SiOS [Cmc2$_{1}$] by DFT-HSE06 -> calculated band gap 4.91 eV
SrPbTe$_{2}$O$_{6}$ [P1] by DD-r2SCANH with spin-orbit coupling -> calculated band gap 4.83 eV
VNa$_{2}$O$_{2}$N [Pna2$_{1}$] by DFT-HSE06 -> calculated band gap 3.85 eV
CdCu$_{4}$Sr$_{4}$ [P$\bar{3}$m1] by DFT-r2SCAN -> calculated band gap 0.00 eV
Cs2TeI2Cl4 [I4/mmm] by DFT-HSE06 -> calculated band gap 2.20 eV
Pb$_{2}$AgBr$_{5}$ [C2/c] by HSE06+D3 -> calculated band gap 3.03 eV
PI$_{3}$ [R3] by r2SCAN+rVV10 -> calculated band gap 2.11 eV
Nb$_{3}$Hg$_{4}$S$_{6}$ [P$\bar{6}$2m] by r2SCAN+rVV10 -> calculated band gap 0.00 eV
PaYBa$_{2}$O$_{6}$ [R$\bar{3}$] by r2SCAN+rVV10 -> calculated band gap 3.90 eV
Ge$_{5}$Te$_{4}$S [R3m] by r2SCAN+D4 -> calculated band gap 0.46 eV
KGa3 [I-4m2] by G0W0 with spin-orbit coupling -> calculated band gap 0.60 eV
HfNa$_{2}$F$_{6}$ [P$\bar{3}$m1] by DFT-r2SCAN -> calculated band gap 7.33 eV
TaBi$_{2}$LaO$_{7}$ [Imma] by DD-r2SCANH with spin-orbit coupling -> calculated band gap 2.57 eV
Ga$_{2}$InSe$_{3}$ [Cmcm] by r2SCAN+rVV10 -> calculated band gap 1.14 eV
matlockite-type BaBrF [P4/nmm] by DFT-r2SCAN -> calculated band gap 5.41 eV; vs experiment: band gap 8.3 eV (excitation spectrum threshold)
Mo$_{2}$BeO$_{7}$ [C2] by TASK -> calculated band gap 3.75 eV
Sb2O3 [Iba2] by DFT-HSE06 -> calculated band gap 3.08 eV; vs experiment: Sb2O3 (Fd-3m): optical gap 4.0 eV (roughly, for indirect transitions, at an unstated temperature, by optical measurements)
LiMg2Sn [Fm-3m] by DFT-r2SCAN -> calculated band gap 0.00 eV
Sn$_{2}$HfS$_{6}$ [P$\bar{3}$m1] by DFT-HSE06 -> calculated band gap 2.02 eV
δ-YH2 [Fm-3m] by r2SCAN+rVV10 -> calculated band gap 0.00 eV
Nb$_{2}$ScB$_{2}$ [P4/mbm] by DFT-r2SCAN -> calculated band gap 0.00 eV
Ti$_{3}$Sc$_{2}$CN$_{4}$ [R$\bar{3}$m] by DFT-r2SCAN -> calculated band gap 0.00 eV
BeGeP$_{2}$ [P$\bar{4}$m2] by DFT-HSE06 -> calculated band gap 1.05 eV
Pb(OH)Cl [C2/m] by vdW-DF-cx -> calculated band gap 2.82 eV